{"compound": "methylated amorphous SiO2 (a model of SiOCH), with 2.8 Si-CH3 and 1.4 OH per nm²", "system": "full inhibitor layer of FC6H4NH2 (bound by FC6H4NH2 → C6H5NF* + H*, opening a bond of the surface), 1.45 nm² cell, 3.4 molecules per nm²", "method": "r²SCAN+rVV10", "remark": "one patch of a glass that a learned potential made; the slab may have a lower form; this layer may not form", "E_HOMO − E_vac of the slab [eV]": -5.72, "LUMO energy of the slab relative to the vacuum level [eV]": -2.40}
{"compound": "beta-ZrF₄ (100)", "system": "reaction Zr* + 4 F* → Zr vacancy + ZrF4(g) at a top Zr atom (originally bonded to 6 F), surface unit cell of 1.54 nm²", "method": "rev-vdW-DF2//r²SCAN+rVV10", "remark": "not checked against measurements", "energy change on desorption of the etch product [eV]": 2.56}
{"compound": "Sc-doped polar orthorhombic ZrO₂ (Pca2₁) with Sc on 12.5% of cation sites and charge-compensating vacancies on 3.12% of O sites", "system": "0 GPa, Zr₂₈Sc₄O₆₂ quasirandom supercell, single configuration", "method": "r²SCAN+rVV10", "remark": "the polar phase is strongly distorted", "volume per cation site [Å3]": 33.79, "average anion off-centring along the polar direction, relative to the fluorite sites [angstrom]": 0.211}
{"compound": "interstitial O₂ molecule in InGaZnO₄ (amorphous, 270 K/ps cooling)", "system": "charge 0, as a triplet O2 molecule, with O bonded to In at 2.60 Å, and O bonded to Zn at 2.37 Å", "method": "r2SCAN meta-GGA", "remark": "a learned potential made the glass", "internuclear separation of the bonded O–O pair [angstrom]": 1.221, "highest harmonic frequency from a partial Hessian of the defect atoms only [cm-1]": 1428, "average net Bader charge on that O [e]": -0.11}
{"compound": "IrSi", "space_group": "Pnma, no. 62", "system": "(201) surface plane, outer planes as cut: Ir/Si/Si/Ir at depths of 0.0/0.4/0.7/1.1 Å, axes: 5.6 × 3.3 × 6.3 Å", "measured": "IrSi (Pnma): work function = 5.08 eV (photoemission in UHV)", "method": "rev-vdW-DF2", "remark": "not checked against measurements", "workfunction [eV]": 5.01}
{"compound": "MoO₂Br₂(g) + 3 CH₃CH(CH₃)OH(g) → Mo(s) + 3 CH₃C(CH₃)O(g) + 2 HBr(g) + 2 H₂O(g)", "method": "CCSD(T) with measured sublimation enthalpies", "298 K reaction enthalpy [eV]": 1.35}
{"compound": "bare, unpassivated (001) surface of the C54 polymorph of TiSi₂", "system": "P atom (bonded to 3 H, and to Ti of the surface) of intact adsorbed PH3, coverage 0.64 × 10¹⁴ cm⁻²", "method": "r²SCAN on r²SCAN+rVV10 geometries", "remark": "the thin slab distorts; the surface is metastable, as it has a lower form; at best metastable, as a reacted form is lower", "net Bader charge of the phosphorus atom in the ground state [e]": 1.36, "net Bader charge of the core-ionized phosphorus atom, core-hole charge included [e]": 0.16, "gain in QTAIM electron population of the adsorbate due to the core hole (exaggerates the charge transfer)": 0.71}
{"compound": "4H-SiC", "space_group": "P63mc", "system": "Mg on Si's site next to interstitial H, 4H polytype, charge -1, Cs symmetry, local vibrational mode: the highest of 3, mainly a stretch of C-H", "method": "RPBE at r²SCAN's lattice", "remark": "rough, as the stretch pulls hard on its neighbours", "harmonic vibrational wavenumber [cm-1]": 2957}